Calculated properties

formula; space group; theory; remark; result; measured
rutile SnO2; P42/mnm; rev-vdW-DF2; -; energy of formation -1.78 eV per atom; formation enthalpy -580.7 kJ/mol (tetragonal, 298 K)
LaVI5O16; P21/c; r2SCAN+D4; -; energy of formation -1.08 eV per atom; -
berthierite (FeSb2S4); Pnma; HSE06+D3; D3 may have made this false; volume 20.8 Å³ per atom; volume 21.77 Å³/atom (diffraction)
WAl4; Cm; vdW-DF3-opt2; -; energy of formation -0.15 eV per atom; -
FeO; Fm-3m; BLYP; -; volume 10.3 Å³ per atom; volume 10.12 Å³/atom (298 K, diffraction)
Ag2GeS3; Cmc21; PBEsol; -; energy of formation -0.22 eV per atom; formation enthalpy -198 kJ/mol (298 K, EMF)
L21 Ru2MnGa; -; LDA; -; energy of formation -0.17 eV per atom; -
LiSrBO3; P21/c; rev-vdW-DF2; -; volume 11.8 Å³ per atom; volume 11.64 Å³/atom (diffraction)
BaFe2Se3; Pnma; PBE; -; spin moment of Fe 2.85 μB; ordered moment 2.8 μB (orthorhombic Pnma, powder, for Fe, neutron scattering)
double perovskite Ca2AlNbO6; -; PBE; of the electrons alone, at long wavelengths; "refractive index 2.14; birefringence 0.0190"; -
Na2W2O7; Cmce; r2SCAN+rVV10; -; cohesive energy 5.89 eV per atom; -
CeRhIn5; P4/mmm; HSEsol; -; spin moment of Ce 0.97 μB; ordered moment 0.75 μB (for Ce)
GdRu2; P63/mmc; r2SCANh; -; volume 17.9 Å³ per atom; -
szomolnokite (FeSO4·H2O); -; HSE06+D3; D3 may have made this false; energy of formation -1.47 eV per atom; formation enthalpy -1243.7 kJ/mol for FeSO4(H2O) (298 K)
plattnerite (PbO2); -; HSE06; -; volume 13.8 Å³ per atom; volume 13.88 Å³/atom (diffraction)
zinc-blende ZnS; -; MS2; -; volume 19.5 Å³ per atom; volume 19.84 Å³/atom (diffraction)
orthorhombic perovskite TbScO3; -; optB86b-vdW; -; volume 12.3 Å³ per atom; volume 12.39 Å³/atom (diffraction)
alpha-Co2SiO4; -; r2SCAN+D3; D3 may have made this false; spin moment of Co 2.57 μB; ordered moment 3.9 μB (for Co, 4.2 K, Co1 (4a) site, neutron diffraction)
PbCu2O2; C2/c; HSE06+D3; -; "lattice constant a 8.112 Å; lattice constant b 8.121 Å; lattice constant c 5.993 Å; cell angle β 133.17 degrees"; a = 8.223, b = 8.289, c = 6.015 Å (diffraction, on the paper's own axes)
CdCl2; R-3m; MS2; -; "lattice constant a 3.847 Å; lattice constant c 18.774 Å"; a = 3.854, c = 17.46 Å (hexagonal)
LiBa4Ta3O12; P63mc; B3LYP; -; energy of formation -3.23 eV per atom; -
calcite-type CoCO3; -; PBE+U; -; "isotropic shear modulus 52.5 GPa; isotropic Young's modulus 136 GPa; isotropic Poisson's ratio 0.300; elastic constant C11 229 GPa; elastic constant C12 97.8 GPa; elastic constant C13 68.9 GPa"; -
W5B21; P63/m; rVV10; -; "isotropic shear modulus 240 GPa; isotropic Young's modulus 560 GPa; isotropic Poisson's ratio 0.165"; -
rutile MnF2; P42/mnm; r2SCAN0; -; "isotropic shear modulus 31.7 GPa; isotropic Young's modulus 86.0 GPa; isotropic Poisson's ratio 0.357; elastic constant C11 113 GPa; elastic constant C12 92.0 GPa; elastic constant C13 80.6 GPa"; shear modulus 30.8 GPa (rutile, 298 K, Hill average from single-crystal elastic constants, ultrasonic pulse), Poisson's ratio 0.346 (rutile, 298 K, Hill average from single-crystal elastic constants, ultrasonic pulse), C11 101.9 GPa (295 K, average of earlier room-temperature measurements), C12 78 GPa (rutile, single crystal, resonance frequency), C13 71 GPa (rutile, single crystal, resonance frequency)